Simulation summary

Compound & Space group & Case & experimental value & Functional & Remark & Result \\
\hline
TaPt3Se8 & P-3m1 & neutral Se vacancy (site 2 of 4), 36-atom cell & - & HSEsol & - & near-Fermi-level density of states (DOS, window half-width ≈ 0.4 eV) 0.245 states/eV per atom \\
AgSb2Te4 & R-3m & sheet, 1 layer & - & optB88-vdW & - & near-Fermi-level density of states (DOS, window half-width ≈ 0.2 eV) 0.540 states/eV per atom \\
Sc2In2GaN5 & R3m & - & - & DFT (r2SCAN) & - & formation energy per atom -0.87 eV per atom \\
trigonal Nb3SBr7 & No. 156 & 2D sheet, 1L & - & r2SCAN+D3(BJ) & doubtful & ionisation energy 6.15 eV \\
monoclinic SrGa4O7 & No. 15 & - & a = 13.462, b = 9.22, c = 5.708 Å (powder XRD, on the paper's own axes) & DFT (r2SCAN) & - & unit-cell edge length a 13.53 Å; b 9.242 Å; c-axis length 5.727 Å; β (conventional cell) 105.9 deg \\
trigonal VWN2 & No. 156 & neutral tungsten vacancy defect (site 3 of 3), 48-atom supercell, referenced to the pure elements & - & r2SCAN+D3(BJ) & - & defect formation enthalpy ΔHf -1.16 eV \\
(0001)-oriented rhombohedral Ag3Ga2 surface & No. 148 & slab thickness = 10.7 Å & - & MS-PBEl & doubtful: it includes the strain energy of another functional's geometry & surface energy 0.49 J/m^2 \\
orthorhombic InGaAsSb & No. 31 & neutral antimony on the arsenic site, 32-atom supercell, referenced to the pure elements & - & DFT (r2SCAN) & - & defect formation enthalpy ΔHf 0.33 eV \\